Task: estimate the Stillinger-Weber (force field) result for Cd$_{2}$Zn$_{3}$Se$_{3}$Te$_{2}$ (space group R3m).
Answer: lowest optical phonon at the zone centre (negative if imaginary) 34.36 cm⁻¹

Q: What does r²SCAN+rVV10 give for Pt$_{3}$S$_{2}$Se$_{2}$Te$_{2}$ (space group P3m1)?
A: The density of states within about 0.2 eV of the Fermi level is 0.351 states/eV per atom.

Q: What does r²SCAN give for La$_{4}$O$_{2}$TeS$_{3}$ (space group Cm)?
A: The energy of formation is -2.8 eV per atom.

Q: What does r²SCAN+D3(BJ)-ATM give for Sr2CaI6 (space group P-62m)?
A: The mean electron mass is 0.47 electron masses.

Task: estimate the DD-RSH-CAM result for Cs2RbAsF6 (space group Fm-3m).
Answer: computed band gap 8.3 eV

Task: estimate the GGA-PBEsol result for KCe2FeO6 (space group R-3).
Answer: shear modulus (Hill average) 32.75 GPa, Young's modulus (Hill average) 84.06 GPa, elastic constant C11 169.1 GPa, elastic constant C12 81.94 GPa, elastic constant C13 6.38 GPa and elastic constant C33 102.0 GPa

Task: estimate the r²SCAN+D4 result for Cs$_{5}$AgO$_{2}$Te (space group P4/mmm).
Answer: energy of formation -1.1 eV per atom

Q: What does DFT-LDA give for NbNiGe (space group P6$_{3}$mc)?
A: The computed band gap is 0.0 eV.

Q: What does r²SCAN+D3(BJ)-ATM give for Cd3ZnSeTe3 (space group R3m) (-1.5% biaxial strain in the (10-10) plane)?
A: The volume is 31 Å³ per atom.

Task: estimate the GGA-PBEsol result for Nb3Au (space group Pm-3n).
Answer: density of states within about 0.2 eV of the Fermi level 1.388 states/eV per atom

Q: What does r²SCAN give for TaPt (space group Pmma) (ε_[001] = +1%, uniaxial)?
A: The density of states within about 0.2 eV of the Fermi level is 0.787 states/eV per atom, the mean Fermi velocity is 3.989 10⁵ m/s, the energy relative to the unstrained cell is 1.755 meV/atom and the uniaxial stress, positive in tension is 3.365 GPa.

Task: estimate the HSE result for CaTlSbBr$_{6}$ (space group P312).
Answer: computed band gap 3.3 eV

Q: What does r²SCAN give for LaSc$_{2}$In$_{3}$N$_{6}$ (space group P3m1) (remark: without LO-TO splitting)?
A: The top optical phonon is 592 cm⁻¹.

Q: What does PET-OMat-S (machine-learned potential) give for Sc$_{2}$SbTe (space group R$\bar{3}$m) (constrained to the Sc$_{2}$SbSe lattice) (remark: without LO-TO splitting)?
A: The top optical phonon is 253 cm⁻¹.

Task: estimate the MACE-MPA-0 (machine-learned potential) result for LiLa$_{2}$AuO$_{2}$Se$_{2}$ (space group P$\bar{4}$m2).
Answer: elastic constant C44 8.72 GPa, Poisson's ratio (Hill average) 0.364, longitudinal speed of sound in a polycrystal 3.647 km/s, transverse speed of sound in a polycrystal 1.685 km/s and elastic Debye temperature 210.2 K

Q: What does WC give for Cu$_{2}$CdSiS$_{2}$Se$_{2}$ (space group C2)?
A: The hole mass (harmonic mean over directions) is 0.332 m_e.

Task: estimate the GGA-PBEsol result for In$_{5}$Al$_{2}$As$_{5}$P$_{2}$ (space group R3m).
Answer: energy of formation -0.2 eV per atom

Q: What does revM06 give for Al2PSb (space group R3m) (at 4 GPa)?
A: The computed smallest direct gap is 2.504 eV.

Q: What does HSE give for Zr$_{3}$RhCu$_{2}$Al$_{3}$ (space group P$\bar{6}$2m)?
A: The energy of formation is -0.7 eV per atom.

Q: What does DFT-LDA give for V5Ni (space group P2/m)?
A: The energy of formation is -0.1 eV per atom.

Task: estimate the r²SCAN result for MgIn$_{2}$GeN$_{4}$ (space group I$\bar{4}$2m).
Answer: lowest optical phonon at the zone centre (negative if imaginary) 142.8 cm⁻¹

Q: What does DFT-LDA give for Rb$_{2}$MgGeTe$_{4}$ (space group I$\bar{4}$2m) (+0.8% isotropic strain within the (100) plane)?
A: The computed band gap is 0.8 eV.

Q: What does DD-PBE0 give for InTaO$_{4}$ (space group Pnc2)?
A: The computed smallest direct gap is 5.606 eV.

Task: estimate the r²SCAN result for tetragonal BaO$_{2}$ (ε_[110] = -0.75%, uniaxial) (remark: without LO-TO splitting).
Answer: top optical phonon 910 cm⁻¹
When unstrained BaO2 (I4/mmm) is measured, the highest zone-centre phonon is 843 cm⁻¹ (powder, Raman).

Task: estimate the BLYP result for BaSrF$_{2}$ (space group R$\bar{3}$m) (+3% isotropic strain within the (0001) plane) (remark: without LO-TO splitting).
Answer: top optical phonon 271 cm⁻¹

Task: estimate the HSE result for GeSiC$_{2}$ (space group R3m) (pressure: 10 GPa).
Answer: computed band gap 1.0 eV

Task: estimate the HSE result for Au$_{2}$Al$_{2}$Se$_{3}$Te (space group C2) (pressure: 4 GPa).
Answer: computed band gap 1.9 eV

Q: What does HSE06+D3(BJ) give for Ag$_{2}$HOCl (space group P4mm)?
A: The computed band gap is 1.3 eV.

Task: estimate the r²SCAN result for tetragonal VIr (shear strain of +3.6% between the [110] and [001] directions) (remark: without LO-TO splitting).
Answer: top optical phonon 251 cm⁻¹

Q: What does PET-OMat-S (machine-learned potential) give for Ga$_{3}$AlN$_{3}$Sb (space group Cm) (-2.4% isotropic strain within the (001) plane)?
A: The energy relative to the unstrained cell is 8.923 meV/atom and the mean in-plane stress, positive in tension is -4.027 GPa.

Q: What does GGA-PBEsol give for Li$_{6}$NBr$_{3}$ (space group P$\bar{3}$m1)?
A: The lowest optical phonon at the zone centre (negative if imaginary) is 57.39 cm⁻¹.

Q: What does HSE give for NaFeO$_{6}$Cl (space group P312)?
A: The lowest optical phonon at the zone centre (negative if imaginary) is 147.3 cm⁻¹.